DFT results

According to r2SCAN meta-GGA, WC (P6_3/mmc) (no spin) has a density of 15.50 g/cm³, a cohesive energy of 7.73 eV/atom and a states at Fermi level of 0.308 per eV per atom. In experiments on WC (P-6m2), the density is 15.77 g/cm³ (X-ray). In experiments on WC (hexagonal, P-6m2), the cohesive energy is 8.31 eV per atom (atomization energy from thermochemical data at 298 K).

At the r²SCAN+rVV10 level, Ru2ZnSn (P4/mmm) (remark: the magnetic order is undecided) shows a net moment of 0.10 μB/atom.

At the r2SCAN meta-GGA level, CaSc2SiS2 (Cmcm) shows a surface energy of the lowest termination of the easiest face of 0.47 J/m² and a work function of the lowest termination of the easiest face of 2.03 eV.

According to an optimally tuned hybrid (PBE-based), La2O2(SO4) (C2/c) has a tuned share of exact exchange at short range of 23.9 % and a spread of the Wannier function that it's tuned on of 1.68 Å².

At the G0W0 with spin-orbit coupling level, LiCa3AlAs2S2 (R3m) shows a theoretical band gap of 1.64 eV.

According to r²SCAN+rVV10, gamma-BiB3O6 has an energy of formation of -2.24 eV/atom.

At the r2SCAN meta-GGA level, LiHf8Ti16C16S12 (R3m) shows a density of 6.39 g/cm³, an energy above competing phases of 89 meV/atom, a cohesive energy of 6.63 eV/atom and a states at Fermi level of 0.40 per eV per atom.

At the r²SCAN+rVV10 level, RbIn4As3S2 (P-4m2) (elements: metals) shows an energy of the cheapest swap of two unlike atoms of 2.98 eV.

According to r²SCAN+rVV10, HgIn4Se3 (Pmn2_1) has an energy of formation of -0.37 eV/atom.

At the r²SCAN+U with 1 eV on Fe level, LiLa2FeO6 (R-3) (element: O, u: Fe 1) shows an energy of a vacancy of O in a face of 1.34 eV.

At the G₀W₀@r²SCAN level, Ba3Sr(O2)4 (P2/c) shows a theoretical band gap by G0W0 of 4.97 eV.

At the HSE06 hybrid DFT level, Ca3V12SbO32 (Cm) shows a theoretical band gap of 1.73 eV.

At the r²SCAN+rVV10 level, the Sc5Te4Se4 (0 0 1) surface (C2/m) shows a work function of 6.83 eV.

At the r²SCAN+rVV10 level, CsPtGa2 (P-3m1) shows a volume of 29.8 Å³/atom.

At the r²SCAN+rVV10 level, the LiNb2S4 (0001) surface (R-3m) shows a surface energy of 0.20 J/m2.

At the r2SCAN meta-GGA level, the Heusler Co2HfAl (3 3 1) surface shows a work function of 3.86 eV.

At the r²SCAN+rVV10 level, HgBe7Te8 (C2) shows an energy of formation of -0.40 eV/atom.

According to r2SCAN meta-GGA, Na2Ba2(O2)3 (C2/m) has a density of 4.53 g/cm³, an energy above competing phases of 18 meV/atom and a cohesive energy of 4.04 eV/atom.

At the r2SCAN meta-GGA level, V4Ge2C3 (P6_3/mmc) shows a net moment of 0.00 μB/atom.

According to r2SCAN meta-GGA, Ni3Sn4 (C2/m) has a shear modulus of 55 GPa and a Young's modulus of 143 GPa. As measured, Ni3Sn4 (C2/m) has a shear modulus of 45 GPa and a Young's modulus of 133.3 GPa (293 K, static compression test).

According to r2SCAN meta-GGA, ThNi2Si2 (I4/mmm) has an energy of formation of -0.85 eV/atom.

At the r2SCAN meta-GGA level, MnRh2Ga3 (P-3m1) shows an energy of formation of -0.51 eV/atom.

At the r2SCAN meta-GGA level, Y2Fe3Co (R-3m) shows a bulk modulus of 105 GPa.

At the r²SCAN+rVV10 level, the InSeCl (1 0 1) surface (P2_1/c) shows a surface energy of 0.25 J/m2.